Calculated properties

Compound & Space group & System & Functional & Remark & Result & experiment \\
\hline
molybdenum diselenide & No. 160 & carriers: electrons & PBEsol, with HSE06's band energies & - & absolute value of the Seebeck coefficient S at n = 10¹⁸ cm⁻³ (n-type, same model) 440 μV K⁻¹; DOS effective mass m*d of electrons with HSE06 band energies 1.15 mₑ & - \\
NbTaO₅ & No. 11 & - & r2SCAN & - & calculated band gap 2.7 eV & - \\
Si₁₂C₁₁ & No. 21 & - & r2SCAN & - & shear elastic modulus 175 GPa; modulus of elasticity in tension 411 GPa & - \\
β-NaFeO2-type magnesium silicon nitride & - & - & HISS & - & calculated HISS band gap 6.49 eV; calculated difference between the lowest direct and fundamental band gaps (E_dir − Eg) in HISS 0.46 eV & band gap = 5.6 eV (wurtzite-type superstructure, orthorhombic, powder, X-ray absorption and emission spectroscopy) \\
Ti2W2B4C3 & R-3m & - & r2SCAN & - & net magnetic moment μ 0.0 Bohr magnetons per atom & - \\
Ag₁₂Te & No. 129 & - & r2SCAN+rVV10 & with most of the surface rearranged & fractional area of the dominant set of symmetry-equivalent faces on the Wulff polyhedron 74 %; elongation of the equilibrium morphology 1 & - \\
Bi₈Ni₃CoMn₁₆ & No. 89 & - & r2SCAN & - & bulk modulus B0 61 GPa & - \\
ZnAuLaBaSi₂ & No. 156 & - & r2SCAN & - & net magnetic moment μ 0.0 Bohr magnetons per atom & - \\